{"formula": "arsenopyrite FeAsS", "xc": "HSE06 hybrid DFT", "calculated minimum direct band gap [eV]": 1.763, "experiment": "band gap = 0.78 eV"}
{"formula": "W2MoO9", "sg": "Cmmm", "case": "-0.75% biaxial strain in the (001) plane", "xc": "r2SCAN meta-GGA", "calculated minimum direct band gap [eV]": 1.382}
{"formula": "Ge3SiO8", "sg": "#71", "xc": "GW (G0W0@PBE)", "calculated minimum direct band gap [eV]": 4.042}
{"formula": "ScIn2YN4", "sg": "#156", "case": "(11-20) in-plane biaxial strain of -1.5%", "xc": "HSE06 hybrid DFT", "calculated minimum direct band gap [eV]": 1.804}
{"formula": "NaMgAlO3", "sg": "#15", "xc": "r2SCAN meta-GGA", "calculated minimum direct band gap [eV]": 3.383}
{"formula": "Ti2SiGeO8", "sg": "#71", "case": "(001) in-plane biaxial strain of +1%", "xc": "HSE06 hybrid DFT", "calculated minimum direct band gap [eV]": 2.771}
{"formula": "Cd4Te3Se", "sg": "P-43m", "case": "+3% biaxial strain in the (111) plane", "xc": "r2SCAN meta-GGA", "calculated minimum direct band gap [eV]": 0.783}
{"formula": "cubic PbTiO3", "case": "at 4 GPa", "xc": "WC", "calculated minimum direct band gap [eV]": 1.529}
{"formula": "tetragonal perovskite SrHfO3", "case": "(001) in-plane biaxial strain of +1.5%", "xc": "HSE06@PBE", "calculated minimum direct band gap [eV]": 5.805, "experiment": "SrHfO3 (Pnma): band gap = 6.1 eV (film, spectroscopic ellipsometry)"}
{"formula": "PbF2", "sg": "Fm-3m", "xc": "DFT-LDA", "calculated minimum direct band gap [eV]": 4.346, "experiment": "band gap = 5.0 eV (cubic)"}
{"formula": "HfGeO4", "sg": "#125", "xc": "HSE06 hybrid DFT", "calculated minimum direct band gap [eV]": 5.899}
{"formula": "MgZnO2", "sg": "#156", "case": "(0001) in-plane biaxial strain of -1.5%", "xc": "HSE06@PBE", "calculated minimum direct band gap [eV]": 3.600, "experiment": "MgZnO2 (alloy, P63mc): band gap = 4.5 eV (film)"}
{"formula": "GeSi5N8", "sg": "#6", "case": "(001) in-plane biaxial strain of +2%", "xc": "HSE06@PBE", "calculated minimum direct band gap [eV]": 5.554}
{"formula": "Mg3S2Se", "sg": "#164", "case": "(11-20) in-plane biaxial strain of -2%", "xc": "GLLB-SC", "calculated minimum direct band gap [eV]": 5.219}
{"formula": "α-quartz SiO2", "sg": "P3221", "case": "-2% biaxial strain in the (0001) plane", "xc": "revPBE", "calculated minimum direct band gap [eV]": 6.106, "experiment": "unstrained SiO2 (P42/mnm): optical gap = 8.75 eV (single crystal, 290 K, optical absorption threshold)"}
{"formula": "CdZnS2", "sg": "#156", "xc": "GLLB-SC", "calculated minimum direct band gap [eV]": 2.571}
{"formula": "Ca2Mg2OF6", "sg": "#59", "case": "(001) in-plane biaxial strain of -1%", "xc": "HSE06@PBE", "calculated minimum direct band gap [eV]": 6.545}
{"formula": "Sn3Ge3N8", "sg": "#146", "xc": "HSE06@PBE", "calculated minimum direct band gap [eV]": 1.843}
{"formula": "Zr2GeSiO8", "sg": "#82", "xc": "HSE06@PBE", "calculated minimum direct band gap [eV]": 6.381}
{"formula": "BiGaSe2Te", "case": "2D sheet, with the lattice vectors of BiSbSe2Te", "xc": "DFT (PBEsol)", "calculated minimum direct band gap [eV]": 0.631}
{"formula": "ilmenite-type LiAsO3", "sg": "R-3", "xc": "HSE06@PBE", "calculated minimum direct band gap [eV]": 6.011}
{"formula": "LaAlO3", "sg": "#148", "xc": "DFT (PBEsol)", "calculated minimum direct band gap [eV]": 4.193, "experiment": "LaAlO3 (perovskite, R-3c): band gap = 5.6 eV"}
{"formula": "KScTi2O6", "sg": "#121", "xc": "DFT (PBE)", "calculated minimum direct band gap [eV]": 1.991}
{"formula": "β-NaS", "xc": "r2SCAN meta-GGA", "calculated minimum direct band gap [eV]": 1.665}
{"formula": "In3TeSeS", "sg": "#8", "case": "+2% (100) biaxial strain, out-of-plane dimension fixed", "xc": "HSE06 hybrid DFT", "remark": "doubtful: the step to a band edge, which was taken from another method's bands, may not hold here", "calculated minimum direct band gap [eV]": 0.933}
{"formula": "HfPtS4", "sg": "#10", "case": "-3.6% (100) biaxial strain, out-of-plane dimension fixed", "xc": "HSE06@PBE", "calculated minimum direct band gap [eV]": 1.634}
{"formula": "LaYO3", "sg": "#156", "case": "(11-20) in-plane biaxial strain of -3.6%", "xc": "GW (G0W0@PBE)", "calculated minimum direct band gap [eV]": 5.696}
{"formula": "SnGe2SiO8", "sg": "#47", "xc": "DFT (PBE)", "calculated minimum direct band gap [eV]": 1.267}
{"formula": "LiBiO3", "sg": "R-3c", "xc": "PBE0@PBE", "calculated minimum direct band gap [eV]": 2.386, "experiment": "LiBiO3 (Pccn): optical gap = 1.8 eV (diffuse reflectance)"}
{"formula": "ZrS3", "sg": "#11", "case": "(001) in-plane biaxial strain of +1%", "xc": "r2SCAN+D3(BJ)", "calculated minimum direct band gap [eV]": 1.594, "experiment": "unstrained ZrS3 (ZrSe3 type, P21/m): smallest direct gap = 2.57 eV (single crystal, E perpendicular to b, optical absorption)"}
{"formula": "thortveitite-type Sc2Si2O7", "case": "(001) in-plane biaxial strain of +2%", "xc": "DFT (PBEsol)", "calculated minimum direct band gap [eV]": 4.513}
{"formula": "NiP2TiSe6", "sg": "#5", "xc": "vdW-DF-C09", "remark": "doubtful: the gap is so narrow that the bands may be crossed or inverted", "calculated minimum direct band gap [eV]": 0.302}